DFT results

[HISS] Al4AsS3 [I4/mmm]: V/N = 17.1 Å^3/atom
[vdW-DF3-opt1] LaAu2B2C [I4/mmm]: V/N = 14.4 Å^3/atom
[PET-OMat-S (machine-learned potential)] anticotunnite lithium oxide: V/N = 7.9 Å^3/atom [experimental value: Li2O (Fm-3m): volume 8.22 Å³/atom (diffraction)]
[PBEsol] hexagonal close-packed aluminum: V/N = 16.3 Å^3/atom [experimental value: Al (Fm-3m): volume 16.60 Å³/atom (diffraction)]